Computed values

compound	space group	case	method	remark	result	measured
PdAg2P2O7	C2/c	(010) plane strained biaxially by +1%	PBE	-	volume 14.5 Å³/atom	unstrained PdAg2P2O7 (C2/c): volume 13.71 Å³/atom (293 K, diffraction)
FePt	Pm-3m	-	r2SCAN+rVV10	not the ground state	DOS near E_F (about ±0.2 eV) 1.075 states/eV per atom; average electron speed at the Fermi level 3.598 10⁵ m/s; spin polarization near E_F -74.23 %; elastic modulus C11 115.1 GPa; elastic modulus C12 255.0 GPa; elastic modulus C44 -26.31 GPa	-
AuB3As3	Pm	-	PBE	-	formation enthalpy 0.40 eV atom⁻¹	-
rocksalt SnSb	Fm-3m	-	PBE	doubtful	DOS near E_F (about ±0.2 eV) 0.481 states/eV per atom	-
SbBN2	R3m	-	rSCAN	-	DOS near E_F (about ±0.2 eV) 0.226 states/eV per atom; average electron speed at the Fermi level 5.019 10⁵ m/s	-
Pb2MgMoO6	C2/m	-	MACE-MPA-0 (machine-learned potential)	-	Debye temperature (elastic) 367.6 K	-
LaIn2N3	P-3m1	P3m1 order with 17% unlike pairs	PET-OMAD-S (machine-learned potential)	-	total energy minus that of the P-3m1 configuration in which 33% of pairs are unlike 37.43 meV atom⁻¹	-
Pd5Ca	P6/mmm	at the lattice parameters of SrPd5	PET-OMAD-S (machine-learned potential)	without LO-TO splitting	top zone-centre optical mode 253 cm^-1	-
GaLaSrO4	I4mm	at the lattice parameters of SrYGaO4	PBE	-	mean nearest-neighbour distance 2.079 Å; avg. NN distance at the La site (9 neighbors) 2.604 Å	-
Ta3NbN4	Pmm2	-	PET-OMat-S (machine-learned potential)	-	volume 10.8 Å³/atom	-
SnZrSrBaO6	F-43m	(001) plane strained biaxially by +2.4%, remaining dimensions unchanged	rigid-ion Morse (force field)	-	strain energy 18.86 meV atom⁻¹; mean biaxial stress (tension positive) 8.290 GPa	-
Ga2SeS	-	sheet	MS2	doubtful	electron affinity (EA) 3.53 eV	-
ScCo6Ge6	P6/mmm	-	r2SCAN	-	DOS near E_F (about ±0.4 eV) 0.556 states/eV per atom	-
spinel Ni2GeO4	-	(001) plane strained biaxially by +1.5%	CHGNet 0.3.0 (machine-learned potential)	-	strain energy 2.319 meV atom⁻¹; mean biaxial stress (tension positive) 2.550 GPa	-
CrNbCSi	P4/mmm	-	PBE	-	DOS near E_F (about ±0.2 eV) 0.559 states/eV per atom; average electron speed at the Fermi level 3.643 10⁵ m/s; spin polarization near E_F 4.06 %; largest atomic spin magnetic moment 1.861 μ_B	-
Pd5Fe3	Pm	-	PBEsol	-	volume 13.6 Å³/atom	-
wurtzite GaN	P6_3mc	-	GW (G0W0 from PBE)	-	calculated energy gap 2.62 eV	band gap 3.4 eV (hexagonal)
AlIn2P3	P3m1	-	PBEsol	-	formation enthalpy -0.31 eV atom⁻¹	-
MgO	Fm-3m	-	rev-vdW-DF2	-	formation enthalpy -2.97 eV atom⁻¹	formation enthalpy -143.84 kcal/mol, or -3.1188 eV/atom (periclase)
AlScFe2O6	R3	-	PBE	-	largest atomic spin magnetic moment 3.453 μ_B	-
GaCsS2-mC16	-	(001) plane strained biaxially by +2.4%	PET-OMAD-S (machine-learned potential)	-	volume 31.3 Å³/atom	unstrained GaCsS2 (C2/c): volume 30.83 Å³/atom (diffraction)
NbTa2C3	C2/m	C2/m ordering	PBEsol	doubtful: it includes the strain energy of another functional's geometry	ΔE relative to the Immm configuration -0.073 meV atom⁻¹	-
tetragonal WO3	P4/ncc	-1.5% uniaxial strain along [110]	PBEsol	-	strain energy 2.435 meV atom⁻¹; uniaxial stress (tension positive) -3.458 GPa	-
TiSnPb2O6	P4/mmm	-	HSE06	-	calculated lowest direct band-gap energy E_dir 3.013 eV	-